{"formula": "BInPSb", "sg": "P3m1", "xc": "LDA", "volume [Å³ per atom]": 19.7}
{"formula": "ordered MoS0.25Se1.75", "sg": "Cm", "case": "[010] axis strained uniaxially by +1.6%", "xc": "GFN1-xTB (tight binding)", "remark": "doubtful: it relaxed to a cell whose proportions differ from the given one's by over 8%", "volume [Å³ per atom]": 20.2}
{"formula": "Al3AsP2", "sg": "Pmn21", "xc": "GFN1-xTB (tight binding)", "volume [Å³ per atom]": 21.5}
{"formula": "Mo2SSe2Te", "sg": "P3m1", "case": "+0.5% equibiaxial strain in (0001)", "xc": "PBE+D3(BJ)", "volume [Å³ per atom]": 20.2}
{"formula": "W2Mo", "sg": "Cmme", "case": "+3.6% biaxial strain in the (001) plane", "xc": "PET-MAD-S 1.6 (machine-learned potential)", "volume [Å³ per atom]": 16.6}
{"formula": "KLaO6TiZr", "sg": "P2/m", "case": "at 3 GPa", "xc": "r2SCAN", "volume [Å³ per atom]": 12.8}
{"formula": "SnSi4Ge5", "sg": "R3m", "xc": "PBEsol", "volume [Å³ per atom]": 22.6}
{"formula": "Sm2Co2InSn3", "sg": "Cmcm", "xc": "PBE", "volume [Å³ per atom]": 22.2}
{"formula": "ClIn2Sb", "sg": "R-3m", "xc": "PBEsol", "volume [Å³ per atom]": 28.5}
{"formula": "Ti2CH", "sg": "R-3m", "xc": "PET-OMat-S (machine-learned potential)", "volume [Å³ per atom]": 10.0}
{"formula": "ordered ZrS1.5Te0.5", "sg": "P3m1", "xc": "r2SCAN+rVV10", "volume [Å³ per atom]": 24.7}
{"formula": "Bi6Te5Se", "sg": "P3m1", "case": "+2% uniaxial strain along [1-100]", "xc": "GFN1-xTB (tight binding)", "volume [Å³ per atom]": 30.2}
{"formula": "CNTi2", "sg": "R-3m", "case": "[0001] axis strained uniaxially by +1.6%", "xc": "PBEsol", "volume [Å³ per atom]": 9.7}
{"formula": "DyCo4Al8", "sg": "I4/mmm", "xc": "PBE", "volume [Å³ per atom]": 14.3}
{"formula": "Ge5Pb", "sg": "P21", "xc": "PBEsol", "volume [Å³ per atom]": 22.6}
{"formula": "BGaNP", "sg": "P-6m2", "xc": "LDA", "volume [Å³ per atom]": 15.1}
{"formula": "Ag4AsI", "sg": "I4/mmm", "xc": "LDA", "volume [Å³ per atom]": 21.3}
{"formula": "cubic CsSnBr3", "sg": "Pm-3m", "case": "+0.5% biaxial strain in the (110) plane", "xc": "LDA", "volume [Å³ per atom]": 37.5}
{"formula": "ordered Hf0.25Ti0.75Si", "sg": "Pmmm", "case": "[001] axis strained uniaxially by -2.25%", "xc": "PBEsol", "volume [Å³ per atom]": 14.8}
{"formula": "Hf2MgO5", "sg": "Cmcm", "case": "[010] axis strained uniaxially by -0.8%", "xc": "PBEsol", "volume [Å³ per atom]": 13.0}
{"formula": "Ag2Mg2CO", "sg": "R3m", "xc": "SevenNet-0 (machine-learned potential)", "volume [Å³ per atom]": 15.8}
{"formula": "CoFe2Pt", "sg": "Cmcm", "xc": "PET-OMat-S (machine-learned potential)", "volume [Å³ per atom]": 12.8}
{"formula": "rhombohedral antimony", "xc": "PET-OMat-S (machine-learned potential)", "volume [Å³ per atom]": 32.0, "lab value": "volume = 29.96 Å³/atom (4 K, diffraction)"}
{"formula": "Au3Bi3In2Sn", "sg": "P3m1", "case": "+2% equibiaxial strain in (0001)", "xc": "PBE", "volume [Å³ per atom]": 27.8}
{"formula": "HfSn", "sg": "R-3m", "xc": "WC", "volume [Å³ per atom]": 21.9, "lab value": "HfSn (P213): volume = 21.88 Å³/atom (diffraction)"}
{"formula": "C4NbWZr2", "sg": "C2/m", "case": "[100] axis strained uniaxially by +2.4%", "xc": "PET-OMat-S (machine-learned potential)", "volume [Å³ per atom]": 12.0}
{"formula": "cubic cesium lead bromide", "sg": "Pm-3m", "case": "+1.5% equibiaxial strain in (001)", "xc": "PET-MAD-S 1.6 (machine-learned potential)", "volume [Å³ per atom]": 42.9, "lab value": "unstrained CsPbBr3 (Pm-3m): volume = 40.45 Å³/atom (diffraction)"}
{"formula": "AsGe2SbTe5", "sg": "P3m1", "xc": "rev-vdW-DF2", "volume [Å³ per atom]": 28.8}
{"formula": "strontium hafnate (SrHfO3)", "sg": "Pm-3m", "case": "at 20 GPa", "xc": "LDA", "volume [Å³ per atom]": 12.2}
{"formula": "Al3As4In3P2", "sg": "Cm", "case": "+0.8% equibiaxial strain in (010)", "xc": "PET-OMat-S (machine-learned potential)", "volume [Å³ per atom]": 25.6}
{"formula": "La2PdPtSi4", "sg": "Amm2", "xc": "PBEsol", "volume [Å³ per atom]": 19.5}
{"formula": "AlTh2", "sg": "I4/mcm", "xc": "SevenNet-l3i5 (machine-learned potential)", "volume [Å³ per atom]": 28.2}